According to LDA, Li₄BaSr₃P₄ (lithium barium strontium phosphide) (C2/m) has a mean atomic volume of 21.7 Å^3/atom.
According to HSE06, NbRhSi (niobium rhodium silicide) (F-43m) (on the lattice of NbRhGe) has a calculated band gap of 1.20 eV.
According to HSE06, In₂Al₂GaBAs₆ (Cm) has a conduction-band effective mass of 0.11 m_0.
At the HSE06 level, L12 Pt₃Fe (Pm-3m) (remark: not the ground state; without LO-TO splitting) shows a highest phonon wavenumber at q = 0 (without LO–TO splitting) of 190 cm-1.
At the PBEsol level, hcp elemental sodium shows an electronic density of states near the Fermi level (within about 0.4 eV) of 0.461 states/eV per atom, a Hill shear modulus of 2.74 GPa, an E_Hill of 7.38 GPa, a stiffness matrix element C11 of 11.64 GPa, a stiffness matrix element C12 of 7.68 GPa and a stiffness matrix element C13 of 4.81 GPa. Measurements on Na (Im-3m) find a shear modulus of 2.53 GPa. Measurements on Na (bcc, Im-3m) find a Young's modulus of 6.8 GPa (298 K).
At the PBEsol level, Al₃InAsSb₃ (Amm2) shows a calculated band gap of 0.33 eV.
According to optB88-vdW, KAuSe₂ (potassium gold selenide) (P4/mbm) (-3% biaxial strain in the (100) plane) has a lowest optical-branch frequency at the BZ center (negative for an imaginary mode) of 28.13 cm-1.
According to r²SCAN, Rb₄SSe (R-3m) has a mean atomic volume of 41.3 Å^3/atom.
According to r²SCAN, In2NP (P3m1) (at 1 GPa) has a lattice parameter a of 3.830 angstrom, a lattice constant c of 18.99 angstrom, a ρ of 5.670 g/cc, an average nearest-neighbor distance of 2.280 angstrom, a d_min(N–first shell) of 2.151 angstrom and a maximum distance from N to its first-shell neighbors of 2.283 angstrom.
According to HSE06, Ag3Sb (Pmmn) (+1.5% biaxial strain in the (010) plane) has a mean atomic volume of 19.9 Å^3/atom. Experiment gives unstrained Ag3Sb (Pmmn) a volume of 19.03 Å³/atom (diffraction).
At the HSE06 level, HfNa₂Cs₂Se₃S (P1) shows a calculated lowest direct band-gap energy E_dir of 3.751 eV.
At the PET-MAD-S 1.6 (machine-learned potential) level, PbCd₄Se₅ (lead cadmium selenide) (Imm2) shows a formation energy per atom of -0.68 eV/atom.